When GaAlO3 in R-3 is calculated with r²SCAN, the position of the strongest Raman peak above 50 cm⁻¹ is 731 cm⁻¹, the dS/dΩ of the strongest Raman line with ω > 50 cm⁻¹ is 27.2 10⁻⁹ per cm and steradian, the Raman efficiency summed over all non-longitudinal modes above 50 cm⁻¹ is 52.3 10⁻⁹ per cm and steradian, the strongest-peak-to-total Raman area ratio A_peak/A_total is 52 % and the ω_max(Γ) without LO-TO splitting is 731 cm⁻¹.
When cubic barium monofluoride in #225 is calculated with GGA-PBE, the formation enthalpy is -2.5 eV per atom.
When P3-type VNaS₂ is calculated with r²SCAN, the formation enthalpy is -1.3 eV per atom.
When tetragonal CuTaSi₂ in #129 is calculated with r²SCAN, the formation enthalpy is -0.4 eV per atom.
We ran vdW-DF3-opt2 on monoclinic InRbO in #12 and found that its net spin moment is 0.0 μB per atom.
We ran r²SCAN on tetragonal Pb₂Pd₂Sr in #139 and found that its mean atomic volume is 26 Å^3/atom.
When orthorhombic Co₄Y₃ in #38 is calculated with GGA-PBE, the formation enthalpy is -0.2 eV per atom.
We ran r²SCAN on tetragonal Sn₂MgGd₂ in #127 and found that its net spin moment is 0.0 μB per atom.
When tetragonal NiCs₃O₄ in #121 is calculated with r²SCAN+rVV10, the net spin moment is 0.0 μB per atom.
When monoclinic ordered Zr₀.₅Ti₀.₅S₂ in #10 is calculated with HSE06+D3, the calculated smallest direct gap is 1.01 eV, the density ρ is 3.77 g/cm^3 and the formation energy with respect to competing phases is 25 meV per atom.
We ran HSE06+D3 on tetragonal AuCsO in #139 and found that its formation enthalpy is -0.8 eV per atom.
We ran GGA-PBE on zinc-blende CdTe in F-43m and found that its net spin moment is 0.0 μB per atom.
We ran r²SCAN on tetragonal AlPt₂Li in #139 and found that its mean atomic volume is 13 Å^3/atom.
We ran HSE on rhombohedral Cu₂NaP in #166 and found that its calculated smallest direct gap is 1.44 eV, its density ρ is 3.30 g/cm^3 and its formation energy with respect to competing phases is 65 meV per atom.
When B20 rhodium silicide is calculated with r²SCAN, the net spin moment is 0.0 μB per atom.
We ran r²SCAN on orthorhombic Au₅Ag₂Rb₃ in #65 and found that its mean atomic volume is 28 Å^3/atom.
We ran r²SCAN+U on monoclinic VCrLiO₃ in #12 and found that its mean atomic volume is 9 Å^3/atom.
We ran r²SCAN+U+rVV10 on monoclinic Fe(OH)₃·H₂O in #9 and found that its formation enthalpy is -1.2 eV per atom.
When cubic Ga₂Ir₆B in #225 is calculated with GGA-PBE, the mean atomic volume is 14 Å^3/atom.
We ran HSE on rhombohedral Bi₂Po₂Te in #166 and found that its calculated band gap is 0.4 eV.
We ran r²SCAN+D3 on trigonal CuNBr in #164 and found that its net spin moment is 0.0 μB per atom.
When CuBr in P63/mmc is calculated with r²SCAN, the K0 is 36 GPa. Measurements on CuBr (zincblende, F-43m) find a bulk modulus of 39 GPa.
When RbV4O8 in I4/m is calculated with r²SCAN, the max. atomic moment is 1.00 Bohr magnetons, the magnetization is 0.40 T, the absolute DOS spin polarization at EF is 100 % and the energy gain of the FM state over the most stable alternative spin configuration is 19 meV per magnetic atom.
When monoclinic lithium strontium vanadate in #14 is calculated with r²SCAN, the density ρ is 3.67 g/cm^3, the formation energy with respect to competing phases is 19 meV per atom and the atomization energy per atom is 5.66 eV per atom.
We ran r²SCAN on orthorhombic NiTa₃N in #63 and found that its net spin moment is 0.0 μB per atom.
We ran r²SCAN on spinel mercury chromium selenide and found that its max. atomic moment is 2.95 Bohr magnetons and its magnetization is 0.44 T. Experimentally, HgCr2Se4 (Fd-3m) has an ordered moment of 3 μB (for Cr, 2 K, saturation magnetization per Cr ion) and a saturation moment per atom of 0.806 μB (spinel).
We ran r²SCAN on orthorhombic Al₆Co₃Ce in #63 and found that its formation enthalpy is -0.5 eV per atom.
When tetragonal CrCaSiS₄ in #82 is calculated with r²SCAN+rVV10, the mean atomic volume is 21 Å^3/atom.
When orthorhombic Mn₂ZnOF₄ in #44 is calculated with r²SCAN+U, the formation enthalpy is -2.6 eV per atom.
When cubic BiTl₂NaF₆ in #225 is calculated with r²SCAN+rVV10, the density ρ is 7.16 g/cm^3, the formation energy with respect to competing phases is 49 meV per atom and the atomization energy per atom is 3.75 eV per atom.
When tetragonal NiCoTi₂ in #123 is calculated with r²SCAN, the max. atomic moment is 1.47 Bohr magnetons, the magnetization is 0.00 T, the absolute DOS spin polarization at EF is 0.0 % and the energy gain of the FM state over the most stable alternative spin configuration is -21 meV per magnetic atom.
When tetragonal MnRb₂F₅ in #123 is calculated with r²SCAN+rVV10, the max. atomic moment is 3.22 Bohr magnetons, the magnetization is 0.00 T and the energy gain of the FM state over the most stable alternative spin configuration is -60 meV per magnetic atom. Measurements on it find an ordered moment of 3.3 μB (for Mn, neutron powder diffraction).